[r²SCAN] B16CaCrDy3Mn3 (Pm): shear modulus = 195 GPa, Young's modulus E = 432 GPa
[a photodiode's simulation (drift-diffusion from r2SCAN and HSE06, with an input set by hand)] GaLaO6SnSr (P21), wavelength: 248, thickness: 2000, diameter: 50, bias: 3, gap: HSE06, bands: semilocal, hole mobility: 10.6, shift: 0.28 (remark: with an input set by hand): photodiode f_3dB = 2.54 GHz, QE (λ = 248 nm) = 89 %, bandwidth-efficiency product (BEP) = 2.25 GHz, saturation photocurrent per unit area = 869.3 A/cm²
[G0W0 from r2SCAN (with r2SCAN's spin-orbit coupling added)] ordered Sr0.75Ca0.25B2O4 (P-1): theoretical Eg^dir (G0W0+SOC) = 8.77 eV, theoretical energy difference between the lowest direct and fundamental quasiparticle gaps (G₀W₀ including spin–orbit coupling) = 0.00 eV
[r²SCAN] N9S5Y14 (R-3m): volume = 17 Å^3/atom
[DD-RSH-CAM with spin-orbit coupling] cristobalite-type BAsO4 (I-4): theoretical bandgap energy = 9.5 eV
[HSE] Be2H6Mg (P-31m): net magnetic moment μ = 0.0 μB/atom
[r²SCAN] wurtzite LiBr (P63mc) (remark: without LO-TO splitting): top zone-centre optical mode = 340 cm-1 [experiment: LiBr (Fm-3m): highest zone-centre phonon 171 cm⁻¹ (film, 295 K, far-infrared transmission minimum)]
[r2SCAN+DMFT at 600 K with no U on the anions] LaMoO3 (Cmcm) (remark: as a metal, which may be false): conductivity spectral weight from 0 to 0.5 eV in DMFT, normalised to its band-theory value = 9 %, T_vis of a 10 nm metal film from DMFT = 79 %, α_sol (flat metal surface, DMFT) = 80 %, DMFT-calculated linear absorption coefficient for 633 nm light = 9.5 per μm, DMFT reflectance at 633 nm = 18 %, energy gap of the paramagnetic state in the DFT+DMFT calculation of optical properties = 0.0 eV